[PET-OMat-S (machine-learned potential)] In5AlAs6 in #8, ε_[100] = -3%, uniaxial: strain-induced change in total energy = 6.154 meV/atom, stress along the uniaxial loading direction (positive for tension) = -2.352 GPa
[vdW-DF-C09] Ti2FeAlO6 in #25: mean density of states in a window of roughly ±0.2 eV centred on E_F = 0.567 states/eV per atom, degree of spin polarisation around E_F = 11.99 %
[PBE+D3(BJ)] NbS2Cl2 in #12, ε_[001] = -1.2%, uniaxial: cell length a = 6.205 Å, length of lattice vector b = 11.09 Å, unit-cell parameter c = 6.519 Å, mass density = 3.600 g/cc, ⟨d_NN⟩ = 2.324 Å, shortest center-to-vertex distance in the Nb coordination polyhedron = 2.482 Å [experimental value: NbS2Cl2 (C2/m): a = 6.278, b = 11.091, c = 6.693 Å (crystal structure determination, on the paper's own axes); unstrained NbS2Cl2 (monoclinic, C2/m): density 3.45 g/cm³ (X-ray density)]
[rev-vdW-DF2] CrPtTe4 in #10, pressure: 4 GPa: cell length a = 5.395 Å, length of lattice vector b = 3.931 Å, unit-cell parameter c = 6.755 Å, mass density = 8.780 g/cc, ⟨d_NN⟩ = 2.667 Å, shortest center-to-vertex distance in the Cr coordination polyhedron = 2.659 Å
[HSE06 hybrid DFT] indium(II) sulfide, two-dimensional crystal, +1.6% in-plane biaxial strain: calculated smallest valence-to-conduction band gap at the same k-point = 2.708 eV
[DFT (PBE)] RbLaZr2O6 in #38, (001) plane strained biaxially by +1.6%: atomic volume = 15 A^3/atom
[DFT (PBEsol)] Sr2Cu2SiGe in #25, (001) plane strained biaxially by +2%: cell length a = 4.193 Å, length of lattice vector b = 4.699 Å, unit-cell parameter c = 6.991 Å, mass density = 4.859 g/cc, ⟨d_NN⟩ = 2.655 Å, shortest center-to-vertex distance in the Sr coordination polyhedron = 3.247 Å
[DFT-LDA] ZnSnO2 in #107: formation energy = -1.6 eV atom⁻¹
[DFT (PBE)] PtPdCo2Si4 in #6: cell length a = 5.303 Å, length of lattice vector b = 3.417 Å, unit-cell parameter c = 5.939 Å, mass density = 8.206 g/cc, ⟨d_NN⟩ = 2.326 Å, β (conventional cell) = 90.78 deg
[HSE06 hybrid DFT] In5Cl9 in #167, (0001) plane strained biaxially by +1.2%: calculated smallest valence-to-conduction band gap at the same k-point = 3.672 eV
[rVV10] Sn2PtS3Se3 in #8, (001) plane strained biaxially by +0.8%: strain-induced change in total energy = 1.156 meV/atom, average in-plane stress (tensile positive) = 0.964 GPa
[MACE-MPA-0+D3(BJ) (machine-learned potential)] InGaSb2 in P3m1: minimum optical phonon frequency ω_min at the Γ point (imaginary modes negative) = 38.66 cm^-1